HSE06 gives AgAlSeTe in Cc a density of 5.116 g/cm³, a mean distance to the nearest neighbour of 2.532 Å, a lattice constant a of 8.765 Å, a lattice constant b of 8.772 Å, a lattice constant c of 7.133 Å and a β of the conventional cell of 126.1 °.
PET-MAD-S 1.6 (machine-learned potential) gives FrKBr2 in R-3m an elastic constant C44 of 9.32 GPa, a Poisson's ratio (Hill average) of 0.234, a longitudinal speed of sound in a polycrystal of 2.360 km/s, a transverse speed of sound in a polycrystal of 1.391 km/s and an elastic Debye temperature of 130.2 K.
r²SCAN gives Sr4Au4InAg3 in P1 a bulk modulus of 55 GPa.
HSE06 gives SnTaNbO6 in Cm (ε_biax = +0.5% in the (001) plane) (remark: without LO-TO splitting) a top optical phonon of 889 cm⁻¹.
GGA-PBEsol predicts that Al2SiS in I-42d has a volume of 21.5 Å³ per atom.
PBEsol+D3(BJ) gives Cs2NaAlCl6 in Fm-3m a volume of 25.3 Å³ per atom.
r²SCAN+SOC gives SrCa3Ag6In2 in R3m an energy of formation of -0.33 eV per atom.
GGA-PBEsol gives TaNi6Sn in P4/mmm a resistivity at 300 K of 37.0 μΩ cm.
GGA-PBEsol predicts that Ti5V in P-62m has a calculated band gap of 0.00 eV.
PET-OMAD-S (machine-learned potential) gives MgSO4 in Pmn21 a bulk modulus of 77 GPa. In experiments on MgSO4 (Cmcm), the bulk modulus is 64.11 GPa (neutron powder diffraction to 6.4 GPa at room temperature).
HSE06 gives Cs2ZnCl2F3 in Cmmm (remark: doubtful: the cell and its end members may not have kept one structure) an energy of mixing from Cs2ZnF5 and Cs2ZnCl5 in the P4/mmm structure of -79.86 meV/atom.
PET-MAD-S 1.6 (machine-learned potential) gives CuAgGeS2Te in Cm (ε_biax = +1.5% in the (010) plane) an energy relative to the unstrained cell of 3.168 meV/atom and a mean in-plane stress, positive in tension of 1.491 GPa.
r²SCAN gives LaYCd2 in Fm-3m a calculated band gap of 0.00 eV.
r²SCAN gives V2O5 in P-1 (at 6 gigapascals) a lattice constant b of 6.032 Å, a lattice constant c of 7.041 Å, a density of 3.727 g/cm³, a mean distance to the nearest neighbour of 1.683 Å, a shortest distance from O to its first shell of neighbours of 1.582 Å and a longest distance from O to its first shell of neighbours of 2.017 Å. Measurements on V2O5 (rhombic, Pmmn) at ambient pressure find a density of 3.357 g/cm³ (291 K).
r²SCAN gives Ca2NI in P63/mmc (remark: without LO-TO splitting) a top optical phonon of 469 cm⁻¹.
r²SCAN predicts that Sn9Si in R3m (ε_biax = +2% in the (0001) plane) has a volume of 34.7 Å³ per atom.
GGA-PBEsol predicts that Rh3Ga in P63/mmc has an elastic constant C33 of 436.3 GPa, an elastic constant C44 of 33.67 GPa, a Poisson's ratio (Hill average) of 0.380, a longitudinal speed of sound in a polycrystal of 5.359 km/s, a transverse speed of sound in a polycrystal of 2.355 km/s and an elastic Debye temperature of 331.7 K.
GGA-PBEsol predicts that NbW2Pt3 in P4/mmm (remark: doubtful) has a Drude plasma energy (along c) of 5.168 eV and a resistivity times mean free path, ρλ (along c) of 11.54 10⁻¹⁶ Ω m².
GGA-PBEsol predicts that BaGeAs2O8 in C2/m (ε_biax = -3% in the (001) plane) has a static permittivity of 10.8.
MACE-MPA-0 (machine-learned potential) gives CdPtSn2O6 in Cmmm (-1.5% uniaxial strain along [001]) a lowest optical phonon at the zone centre (negative if imaginary) of 53.77 cm⁻¹.
r²SCAN predicts that VAu5 in P2/m (+1.5% biaxial strain in the (001) plane) has a volume of 17.4 Å³ per atom.
LDA gives ScCoFeGe2 in I-4m2 a lowest optical phonon at the zone centre (negative if imaginary) of 147.3 cm⁻¹.
GGA-PBEsol predicts that Ni3InSnSe2 in R-3m has an elastic constant C33 of 178.9 GPa, an elastic constant C44 of 43.09 GPa, a Poisson's ratio (Hill average) of 0.307, a longitudinal speed of sound in a polycrystal of 4.186 km/s, a transverse speed of sound in a polycrystal of 2.208 km/s and an elastic Debye temperature of 288.4 K.
HSE06 gives CuAuSn in F-43m a density of states within about 0.2 eV of the Fermi level of 0.319 states/eV per atom, a mean Fermi velocity of 13.07 10⁵ m/s, a shear modulus (Hill average) of 3.05 GPa, a Young's modulus (Hill average) of 9.06 GPa, an elastic constant C11 of 91.18 GPa and an elastic constant C12 of 90.21 GPa.
GGA-PBEsol predicts that Ba2FeAg in R3m has a density of states within about 0.4 eV of the Fermi level of 1.358 states/eV per atom and a largest spin moment on one atom of 2.717 μB.
PET-OMat-S (machine-learned potential) gives Pb4Cd2S3Se3 in C2/m (+2.25% uniaxial strain along [010]) a volume of 26.6 Å³ per atom.
PET-OMAD-S (machine-learned potential) gives Mg2FeH6 in Fm-3m (remark: without LO-TO splitting) a top optical phonon of 1954 cm⁻¹. In the lab, Mg2FeH6 (Fm-3m) shows a highest zone-centre phonon of 1873 cm⁻¹ (Raman and inelastic neutron scattering).
HSE06 predicts that Pb3Ge5 in R3m has a density of states within about 0.2 eV of the Fermi level of 0.286 states/eV per atom.
WC predicts that Co5Pd in P-3m1 (at 5 gigapascals) has a density of states within about 0.2 eV of the Fermi level of 1.105 states/eV per atom, a spin polarisation near the Fermi level of -70.54 % and a largest spin moment on one atom of 1.755 μB.
r²SCAN gives SrHgSi in P63/mmc (uniaxial strain ∥ [0001]: +1.6%) a lowest optical phonon at the zone centre (negative if imaginary) of 49.97 cm⁻¹.
GGA-PBEsol predicts that In2PBi in R3m (remark: without LO-TO splitting) has a top optical phonon of 300 cm⁻¹.
PET-OMAD-S+D3(BJ) (machine-learned potential) gives InPS3Se in P1 (-3% uniaxial strain along [001]) a volume of 22.7 Å³ per atom.